DFT results

Zr$_{5}$Te$_{4}$ in No. 87 by r²SCAN+rVV10 → formation energy per atom -0.98 eV atom⁻¹
wolframite InNbO$_{4}$ by r²SCAN+rVV10 → atomic volume 12.0 Å³/atom [lab value: volume = 11.96 Å³/atom (diffraction)]
Sn center in Al$_{27}$Ga$_{21}$N$_{48}$ by r²SCAN (Freysoldt) → (+/−) level depth -0.0577 eV, effective correlation energy U_eff 0.205 eV, optical ionization energy 1.17 eV
BaCu$_{4}$Se$_{3}$ in No. 166 by DFT-r2SCAN → density ρ 6.49 g/cm³, E$_{compound}$ − E$_{competing}$ phases 107 meV/atom, cohesive energy 3.76 eV atom⁻¹